Calculated properties

* β-indium monoselenide: HSE theoretical band gap 1.27 eV; vs lab value: band gap 1.34 eV (as the energy of the lowest free exciton, at 17 K, by optical absorption, on a single crystal)
* PbCs$_2$O$_3$ in Cmcm: HSEsol average volume per atom 21.6 Å^3/atom
* CrLi$_2$O$_3$ in Fddd: HSE theoretical band gap 2.55 eV
* K2NiMnCl6 in P4/mmm: r²SCAN+U+rVV10 theoretical smallest valence-to-conduction band separation at the same k-point 2.76 eV
* BiRhTb in P6$_3$mc, compare: structure: RPBE against the same structure E − E$_{ref}$ (RPBE, ref: lower-energy structure in the trial report) 47 meV atom⁻¹
* BaTa2O5F2 in I4/mmm: HSE theoretical smallest valence-to-conduction band separation at the same k-point 4.00 eV
* Tl$_3$CdCs in I4mm: r²SCAN net magnetization 0.00 μB per atom
* AlFeLiSi in F$\bar{4}$3m, non-spin-polarized: r²SCAN average volume per atom 11.4 Å^3/atom
* GdGeTa$_{3}$ in Pmmn, No. 59: r²SCAN net magnetization 0.00 μB per atom
* CsCl-type MgTm: GGA-PBE enthalpy of formation -0.06 eV per atom
* GeNF in Iba2: r²SCAN+rVV10 average volume per atom 13.9 Å^3/atom
* Ni$_3$Li$_2$F$_{12}$ in R$\bar{3}$: r²SCAN (remark: the magnetic order is undecided) net magnetization 0.12 μB per atom
* rocksalt magnesium selenide: r²SCAN ρ$_{calc}$ 4.18 g/cm3, decomposition energy (negative if stable) 11 meV atom⁻¹, atomisation energy per atom 3.58 eV per atom; vs lab value: density 4.21 g/cm³ (rock salt); MgSe (phase not stated): cohesive energy 662 kJ/mol (heats of formation)
* CeIr2B2 in I4/mmm: r²SCAN average volume per atom 15.0 Å^3/atom; vs lab value: CeIr2B2 (Fddd): volume 15.02 Å³/atom (diffraction)
* Al$_2$Mg$_2$SbN$_5$ in P1: HSE theoretical smallest valence-to-conduction band separation at the same k-point 3.45 eV
* HgBi$_2$PbTe$_5$ in R3m: r²SCAN+rVV10 ρ$_{calc}$ 7.76 g/cm3, decomposition energy (negative if stable) 34 meV atom⁻¹, atomisation energy per atom 2.65 eV per atom